First-principles data

- monoclinic Cu3SeS5 (P2/m): r2SCAN+rVV10 volume per atom 16.7 Å^3/atom
- CrB3C (Pmn21): r²SCAN maximum local magnetic moment 0.35 μ_B, magnetization 0.00 T, absolute spin polarisation at the Fermi level 0.0 %, lowest energy among non-FM spin configurations, referenced to FM -1 meV per magnetic atom
- hexagonal Ta2Mo2BP (P-6): r²SCAN ΔH_f -0.62 eV per atom
- tetragonal Mg2CoH5 (I4mm): DD-r2SCANH difference between the lowest direct and fundamental band gaps (E_dir − E_g) in DD-r2SCANH 1.56 eV
- monoclinic SrHg(CO3)2 (P21/c): r²SCAN crystal density 4.79 g/cm^3, E_compound − E_competing phases -4 meV/atom, E_coh per atom 5.20 eV per atom
- tetragonal Tl2ZnSe4 (I-4): r²SCAN magnetic moment 0.00 μ_B/atom
- orthorhombic RaPr2W2O10 (Ccce): r²SCAN (remark: 4f moments left out) magnetic moment 0.00 μ_B/atom
- cubic LiAlC (F-43m): r2SCAN+rVV10 G-modulus 147 GPa, Young's modulus E 326 GPa
- Zr3Cd (I4/mmm): r²SCAN ΔH_f -0.08 eV per atom
- Sc2Au2In (P4/mbm): r²SCAN volume per atom 20.2 Å^3/atom
- tetragonal FeRh4 (I4/m): r²SCAN ΔH_f -0.07 eV per atom
- tetragonal Li4RuO5 (I4/m): r²SCAN volume per atom 8.4 Å^3/atom
- Cu(OH)F (P21/c): r2SCAN+rVV10 volume per atom 9.6 Å^3/atom; vs measured: volume 9.87 Å³/atom (diffraction)
- ZrO2 (Fd-3m): PBE crystal density 2.19 g/cm^3, E_compound − E_competing phases 232 meV/atom, E_coh per atom 7.34 eV per atom; vs measured: ZrO2 (P21/c): cohesive energy 7.59 eV per atom (atomization enthalpy at 298 K, from measured heats, thermochemical cycle); ZrO2 (α, monoclinic, P21/c): density 5.68 g/cm³ (293 K)
- rhombohedral Al2TeS2 (R3m): HSEsol volume per atom 22.6 Å^3/atom
- hexagonal CrWSi4N8 (P-6m2): r2SCAN+rVV10 crystal density 5.48 g/cm^3, E_compound − E_competing phases 74 meV/atom, E_coh per atom 6.08 eV per atom
- tetragonal HoNbRu4Ge2 (I41/amd): PBE incompressibility 196 GPa
- defect chalcopyrite CdAl2S4: r2SCAN+rVV10 volume per atom 22.3 Å^3/atom; vs measured: volume 22.82 Å³/atom (diffraction)
- BiOF (I4/m): HSE06 magnetic moment 0.00 μ_B/atom
- monoclinic N2S3O5 (Cm): r2SCAN+D4 ΔH_f -0.57 eV per atom
- orthorhombic NaHg4F5 (Pmn21): r²SCAN calculated energy band gap 1.38 eV
- Rb2VCl6 (I4/mmm): r2SCAN+U volume per atom 27.4 Å^3/atom
- tetragonal ScIn (P4/mmm): r²SCAN volume per atom 22.3 Å^3/atom
- Mn2O3 (Pca21), transition: Néel: r2SCAN+U fit to orders Curie-Weiss temperature from energy mapping 162 K; vs measured: Mn2O3 (phase not stated): Curie-Weiss temperature -188 K
- Li3CuTe2 (I-42d): r²SCAN ΔH_f -0.86 eV per atom
- Ag4VO4Cl (I-4): r2SCAN+rVV10 ΔH_f -1.12 eV per atom
- rhombohedral Sr7La2O10 (R-3m): HSE06 calculated energy band gap 4.72 eV
- cubic CsFeH3 (Pm-3m): r²SCAN crystal density 4.57 g/cm^3, E_compound − E_competing phases 370 meV/atom, E_coh per atom 2.25 eV per atom, DOS at E_F 0.09 per eV per atom
- Na4Pd7As6 (Im-3m): r²SCAN ΔH_f -0.50 eV per atom
- monoclinic Fe(SeO4)F (C2/c): r²SCAN ΔH_f -1.26 eV per atom
- orthorhombic LiB3O5 (C2221): r²SCAN ion-clamped dielectric constant (r²SCAN) 3.01
- orthorhombic Ba3In2O4Te2 (Amm2): r2SCAN+rVV10 volume per atom 25.2 Å^3/atom